Within HSE06, Zr$_2$Hf$_4$SeS in No. 38 is found to have a volume of 20 Å³/atom.
Mg3STe2 in Imm2 was studied in HSE06, where its volume equals 29 Å³/atom.
Within PBEsol, Ba$_2$IrZn$_6$ in No. 164 is found to have a volume of 21 Å³/atom.
Within r2SCAN, YAu$_2$Ga$_2$ in No. 129 is found to have a volume of 20 Å³/atom.
Within PET-OMat-S (machine-learned potential), Co$_2$Sb$_3$ in No. 167 is found to have a volume of 19 Å³/atom.
Within r2SCAN, Rh$_2$Al$_2$Ge in No. 164 is found to have a volume of 15 Å³/atom.
CsAg$_3$Se$_2$ in No. 12 was studied in PBEsol, where its volume equals 25 Å³/atom. Experimentally, CsAg3Se2 (C2/m) has a volume of 26.02 Å³/atom (diffraction).
Within PBEsol, Sc$_4$Te$_3$Se$_3$ in No. 5 is found to have a volume of 26 Å³/atom.
CoGeTe in No. 61 was studied in r²SCAN+rVV10, where its volume equals 18 Å³/atom.
Ga$_5$As$_3$Sb$_2$ in No. 119 was studied in HSE06, where its volume equals 25 Å³/atom.
RhNbSe$_2$Te$_2$ in No. 6 was studied in r²SCAN+D3(BJ), where its volume equals 24 Å³/atom.
BaGaAl in No. 187 was studied in MACE-MPA-0 (machine-learned potential), where its volume equals 30 Å³/atom.
Within MACE-MPA-0 (machine-learned potential), YNiAl$_3$ in No. 62 is found to have a volume of 18 Å³/atom.
YbPd$_4$Pt in No. 65 was studied in SevenNet-0 (machine-learned potential), where its volume equals 18 Å³/atom.
Within rigid-ion Morse (force field), MgZnGeSiO$_6$ in No. 9 is found to have a volume of 12 Å³/atom.
Ca2RuAlO6 in Fm-3m was studied in r2SCAN (remark: not the ground state), where its volume equals 11 Å³/atom.
Within CHGNet 0.3.0 (machine-learned potential), Rh$_2$O$_3$(II) is found to have a volume of 11 Å³/atom.
Rb$_2$PdCl$_3$I in No. 38 was studied in HSE06, where its volume equals 36 Å³/atom.
Within rev-vdW-DF2, ZrNI in No. 129 is found to have a volume of 22 Å³/atom.
Within MACE-MPA-0 (machine-learned potential), Zr$_2$PdAl in No. 123 is found to have a volume of 19 Å³/atom.
GaAl2As3 in Cmc21 was studied in PBEsol, where its volume equals 23 Å³/atom.
Within PBEsol, LiB$_6$C in No. 38 is found to have a volume of 7 Å³/atom.
Within rVV10, Zr$_2$Sn$_3$S$_7$Se$_3$ in No. 8 is found to have a volume of 25 Å³/atom.
TiTaIr$_2$ in No. 123 was studied in PBEsol, where its volume equals 15 Å³/atom.
Ti$_4$N in No. 65 was studied in PBEsol, where its volume equals 14 Å³/atom.
Within r2SCAN, Ru$_4$Pd$_2$Ni$_2$Si$_7$Ge in No. 8 is found to have a volume of 14 Å³/atom.
Within r2SCAN, AgCoTe$_2$ in No. 166 is found to have a volume of 25 Å³/atom.
Within PBEsol, WMo$_2$Ga in No. 131 is found to have a volume of 15 Å³/atom.
KLiTa$_2$O$_6$ in No. 146 was studied in SevenNet-l3i5+D3(BJ) (machine-learned potential), where its volume equals 12 Å³/atom.
Within PET-OMAD-S (machine-learned potential), SrMgZnGe$_2$ in No. 22 is found to have a volume of 21 Å³/atom.
Within PBEsol, LaIrPd in No. 74 is found to have a volume of 19 Å³/atom.
La$_2$PdNiCu in No. 11 was studied in PBEsol, where its volume equals 21 Å³/atom.